[PBEsol] Mn₂CrB₆ in P6/mmm: calculated electronic band gap = 0.00 eV
[r2SCAN] In₁₃C₂ in R3̄m: calculated electronic band gap = 0.00 eV
[LDA] Ni₂SnSb in Amm2: calculated electronic band gap = 0.00 eV
[evGW@r2SCAN] TlGaF₆ in R3̄: calculated electronic band gap = 7.37 eV
[LDA] Ca₃Cu₂Cd₂P₄ in P3̄m1, lattice parameters set to Ca₃Cu₂Zn₂P₄ values: calculated electronic band gap = 0.00 eV
[LDA+SOC] Fe2CoPt in I4/mmm: calculated electronic band gap = 0.00 eV
[r2SCAN] CoAg2Cu2 in I4/mmm: calculated electronic band gap = 0.00 eV
[HSE06+D3] C₁₄H₁₀N₄O₄ in P1̄, P = 0.5 GPa: calculated electronic band gap = 4.23 eV
[HSE06+D3(BJ)] alpha-N in Pa3̄: calculated electronic band gap = 9.44 eV [measured: N2 (Pa-3): optical gap = 8.5 eV (film, 6 K, VUV absorption)]
[DD-r2SCANH] CH₄N₂Se in P4̄2₁m, ε_biax = +3% in the (001) plane, all other strains zero: calculated electronic band gap = 6.49 eV
[HSE06+D3(BJ)] α-As₂Te₃ in C2/m, under +3% shear between [001] and [010]: calculated electronic band gap = 0.70 eV [measured: unstrained As2Te3 (monoclinic, C2/m): band gap = 1.0 eV (0 K)]
[HSE06+D3] HfS₃ in P2₁/m, uniaxial ε_[100] = +3%, ε⊥ = 0: calculated electronic band gap = 1.90 eV [measured: unstrained HfS3 (P21/m): band gap = 1.95 eV]
[SCAN] Ta₃B₄ in Immm: calculated electronic band gap = 0.00 eV
[HSE06] Zn₆STe₅ in P3m1, biaxially strained by -1.5% in the (101̄0) plane: calculated electronic band gap = 1.42 eV
[PBEsol+DMFT] BaCaNi2Si2 in P4mm: calculated electronic band gap = 0.00 eV
[r2SCAN+rVV10] HfPt₂Se₄Te₂ in Cm, biaxially strained by +2% in the (001) plane: calculated electronic band gap = 0.00 eV